DFT results

β-SeO₂ (Pmc2₁) | HSE06+D3(BJ) | theoretical VBM–CBM gap 5.31 eV
stannite Cu₂HgSnS₄, (001) in-plane biaxial strain of +1.5% | HSE06 | theoretical VBM–CBM gap 0.72 eV; vs experiment: unstrained Cu2HgSnS4 (I-42m): band gap = 0.9 eV (powder, diffuse reflectance)
MnFe2Hf3Sb6 (P-31m) | HSE06 | theoretical VBM–CBM gap 0.00 eV
Al6Pb5 (R-3c) | PBEsol | theoretical VBM–CBM gap 0.00 eV
ordered CaS₀.₅Se₀.₅ (R3̄m), under uniaxial strain of +1.5% in the [0001] direction | LDA | theoretical VBM–CBM gap 1.92 eV
Sr₂PbO₄ (Cmce) | LDA | theoretical VBM–CBM gap 1.50 eV; vs experiment: Sr2PbO4 (Pbam): optical gap = 1.75 eV (roughly, at room temperature, by diffuse reflectance, on a powder)
Ga4AlSb3As2 (Imm2) | rev-vdW-DF2 | theoretical VBM–CBM gap 0.00 eV
Y₃Sc₂GaN₆ (Cmmm) | HSE06 | theoretical VBM–CBM gap 1.38 eV
Nb₂CSi (Pmm2) | HSE12+SOC | theoretical VBM–CBM gap 0.00 eV
AgCuHgGeSe₄ (I4̄), (100) in-plane biaxial strain of +0.5% | HISS | theoretical VBM–CBM gap 0.92 eV
PdP2 (C2/c), -0.8% uniaxial strain along [001] | HSE06 | theoretical VBM–CBM gap 1.03 eV; vs experiment: unstrained PdP2 (C2/c): band gap = 0.65 eV
ZrCo₄Cu (F4̄3m) | HSE06 | theoretical VBM–CBM gap 0.00 eV
Ca₂SnO₄ (Pbam), pressurized to 6 GPa | HSE06 | theoretical VBM–CBM gap 4.74 eV; vs experiment: Ca2SnO4 (Pbam) at ambient pressure: band gap = 5.05 eV
Bi₂STeCl₂ (P3m1) | LDA | theoretical VBM–CBM gap 0.92 eV
Te₂Se (P6₃mc), +3% [11̄00] uniaxial strain, lateral dimensions fixed | HSE06+D3 | theoretical VBM–CBM gap 0.65 eV
Pt2ZnB (Imma) | HSE12s | theoretical VBM–CBM gap 0.00 eV
CdZn₃S₂Se₂ (Amm2), constrained to the MgZn₃S₂Se₂ lattice | r2SCAN+rVV10 | theoretical VBM–CBM gap 1.75 eV
Sn2TiSe4Te2 (C2/m) | HISS | theoretical VBM–CBM gap 0.00 eV
ZrAgGa (P6̄m2) | TPSS | theoretical VBM–CBM gap 0.00 eV
Ga₂AlAs₃ (C222) | TASK | theoretical VBM–CBM gap 1.95 eV
KGeSb (P3m1) | evGW0@r2SCAN | theoretical VBM–CBM gap 0.67 eV
ordered P₂Se₀.₅S₀.₅ (P1̄) | r2SCAN+rVV10 | theoretical VBM–CBM gap 0.44 eV
Ti₃VC₂Sn₂ (P3m1) | HSE12 | theoretical VBM–CBM gap 0.00 eV
Bi₂O₂Se (I4/mmm), (100)-plane biaxial strain: +3%, cell clamped out of plane | HSE06 | theoretical VBM–CBM gap 0.81 eV